GGA-PBE predicts that aluminum on the silicon site (Al<sub>Si</sub>) (3-fold site) in Ni<sub>7</sub>Si<sub>4</sub> in No. 187 (x_Al = 25%) (remark: doubtful: the average over energy may be far from the value at the Fermi level itself, and can even change the other way) has a density of states within about 0.4 eV of the Fermi energy of 0.529 states/eV per atom. vdW-DF-cx gives a sheet of α-SnO in P4/nmm (2 layers) an ionization potential (IP) of 4.38 eV. Experimentally, SnO (P4/nmm) has an ionisation energy of 4.65 eV (film, p-type, measured in air, photoelectron spectroscopy in air). r²SCAN predicts that CsO<sub>2</sub>Rb in No. 59 has a volume per atom of 24.3 Å³/atom. GGA-PBEsol gives a (100) slab of gamma-NOTa (18.6 Å slab) an EA of 4.71 eV. SevenNet-l3i5 (machine-learned potential) gives a neutral N interstitial in wurtzite GaN in P63mc (36-atom cell, Ga-rich) a formation energy of 4.52 eV. HSE06@PBE gives a (100) slab of AlGaN<sub>2</sub> in No. 29 (5.5 Å slab) an ionization potential (IP) of 6.49 eV. GGA-PBEsol gives CoAg in P4/mmm a net magnetization of 0.86 Bohr magnetons per atom. HSE predicts that a two-dimensional (2D) nanosheet of Br<sub>4</sub>CuGa in No. 10 (N = 3 layers) has a calculated VBM–CBM gap of 1.58 eV. MACE-MPA-0+D3(BJ) (machine-learned potential) predicts that BiSb<sub>3</sub>Te<sub>6</sub> in No. 6 has a VRH shear modulus G of 17.66 GPa, a VRH-averaged elastic modulus E of 45.80 GPa and a ν<sub>H</sub> of 0.297. Measurements on BiSb3Te6 (alloy, R-3m) find a shear modulus of 20 GPa (ultrasonic pulse-echo). Measurements on Bi0.5Sb1.5Te3 (alloy, R-3m) find a Young's modulus of 44 GPa (polycrystal, zone melted, normal to growth direction, PEM) and a Poisson's ratio of 0.36 (polycrystal, zone melted, normal to growth direction). GGA-PBEsol predicts that hexagonal LaCl3 in P63/m has a static dielectric constant ε<sub>0</sub> of 9.2. In the lab, it shows a static permittivity of 8.45 (hexagonal, single crystal, in the basal plane, 293 K, IR reststrahlen reflection fit). rSCAN predicts that bismuth on the tellurium site (Bi<sub>Te</sub>) in PtTe<sub>2</sub> in No. 164 (site fraction 1/18) (remark: doubtful: it includes the strain energy of another functional's geometry) has an energy of substitution of 0.00 eV. PET-OMat-S (machine-learned potential) gives a neutral Te vacancy (site 3 of 3) in W2SeTe3 in P3m1 (24-atom cell, from the pure elements) (remark: doubtful: it includes the strain energy of another functional's geometry) a formation energy of 2.35 eV. PET-OMat-S (machine-learned potential) predicts that a (100) slab of CaClMoS<sub>2</sub> in No. 119 (7.6 Å slab) has a surface formation energy of 0.23 J/m². PET-MAD-S 1.6 (machine-learned potential) gives C<sub>3</sub>GeZr<sub>4</sub> in No. 215 a bulk modulus B of 131 GPa. PW91 gives O<sub>8</sub>Si<sub>3</sub>Sn in No. 5 a volume per atom of 14.7 Å³/atom. r²SCAN predicts that a (10-11) slab of ilmenite-type KO<sub>3</sub>Sb (9.1 Å slab) has a surface formation energy of 0.72 J/m². rVV10 gives tellurium on the sulfur site (Te<sub>S</sub>) (next to 3 Hf) in HfS<sub>2</sub>Se<sub>2</sub>Ti in No. 156 (site fraction 1/8) an energy of substitution of 1.63 eV. GGA-PBEsol gives Cd<sub>4</sub>Mg<sub>2</sub>SeTe<sub>5</sub> in No. 8 a CBM effective mass of 0.10 m₀. GGA-PBE predicts that the (100) surface of Ti2SiGe in C2/m (11.1 Å film) has a surface formation energy of 1.02 J/m². GGA-PBE predicts that a (001) slab of aragonite-type CO<sub>3</sub>Sr (8.5 Å slab) has a surface formation energy of 0.55 J/m². GGA-PBEsol predicts that Al<sub>8</sub>C<sub>3</sub>Si<sub>3</sub> in No. 2 has an a of 3.432 Å, a b of 6.759 Å and a c of 9.180 Å. RPBE gives a (110) slab of CoNiPd<sub>2</sub> in No. 25 (4.3 Å slab) a density of states within about 0.2 eV of the Fermi energy of 1.191 states/eV per atom, a spin polarization P close to the Fermi level of -70.58 % and a largest atomic spin magnetic moment of 2.013 μ_B. PBE0 gives Tl3VSe4 in I-43m a calculated widest band gap in the vicinity of the Fermi level of 2.939 eV and a calculated energy gap between occupied and unoccupied states of 2.939 eV. DFT-LDA gives GaNi<sub>6</sub>PSn in No. 174 a volume per atom of 11.7 Å³/atom. GGA-PBE gives AlAsGa<sub>2</sub>In<sub>3</sub>P<sub>5</sub> in No. 1 a volume per atom of 23.9 Å³/atom. GGA-PBE gives a neutral silicon-on-tin antisite (Si<sub>Sn</sub>) (next to 4 Ge) in Ge<sub>5</sub>Si<sub>3</sub>Sn<sub>2</sub> in No. 8 (cell size N<sub>atoms</sub> = 30) a density of states within about 0.4 eV of the Fermi energy of 0.072 states/eV per atom. GGA-PBEsol gives a (101) slab of CsMn<sub>2</sub>P<sub>2</sub> in No. 139 (11.1 Å slab) a net magnetization of 0.91 Bohr magnetons per atom. GGA-PBE predicts that C<sub>2</sub>SiZr in No. 160 has an a of 3.315 Å, a c of 16.96 Å, a mass per unit volume of 4.424 g/cm³, an average distance from each atom to its closest neighbor of 1.984 Å and a minimum distance between any two atoms of 1.908 Å. rSCAN predicts that a two-dimensional (2D) nanosheet of NbS<sub>2</sub> in No. 164 (N = 2 layers) has a density of states within about 0.2 eV of the Fermi energy of 0.557 states/eV per atom. r²SCAN predicts that a (11-20) slab of AlAsInP in No. 160 (8.2 Å slab) has an EA of 3.92 eV. GGA-PBE gives Pb<sub>6</sub>Se<sub>7</sub>Sn in No. 139 an a of 4.382 Å and a c of 43.38 Å. GGA-PBEsol gives a (111) slab of cuprite (Cu<sub>2</sub>O) (9.8 Å slab) an EA of 4.29 eV. When Cu2O (cuprite, Pn-3m) is measured, the electron affinity is 3.3 eV (approximate).